Simulation summary

Crystal	Symmetry	Case	Theory	Remark	Result	measured
H<sub>2</sub>MnO<sub>2</sub>	-	isolated sheet, +2% equibiaxial in-plane strain	PBE+D2	-	ionization potential (IP) 1.90 eV	-
hexagonal-diamond Ge	P63/mmc	+2.4% biaxial strain in the (0001) plane	GGA-PBEsol	-	atomic volume 23.9 Å3/atom	unstrained Ge (Fd-3m): volume 22.63 Å³/atom (298 K, diffraction)
PtWSe<sub>4</sub>	P2/m	-	rev-vdW-DF2	-	mean bond length between the W site and its 6 nearest neighbours 2.552 Å	-
InB<sub>3</sub>Al<sub>2</sub>N<sub>6</sub>	P3m1	-	PET-OMAD-S (machine-learned potential)	-	elastic stiffness constant C<sub>44</sub> 104.8 GPa	-
AlB<sub>2</sub>	P6/mmm	-	LDA	without LO-TO splitting	highest phonon wavenumber at q = 0 (without LO–TO splitting) 1007 cm⁻¹	highest zone-centre phonon 980 cm⁻¹ (hexagonal AlB2-type, Raman scattering)
ordered Hf<sub>0.25</sub>Ti<sub>0.75</sub>Si<sub>2</sub>	C222	-	GGA-PBE	-	density of states N(E) averaged over approximately E<sub>F</sub> ± 0.4 eV 0.354 states/eV per atom	-
MoTaS<sub>2</sub>Te<sub>2</sub>	P-6m2	-	PBE+rVV10L	-	density of states N(E) averaged over approximately E<sub>F</sub> ± 0.2 eV 0.587 states/eV per atom	-
AsI3	R-3	-	PBE0@PBE	-	calculated direct band gap 3.566 eV	-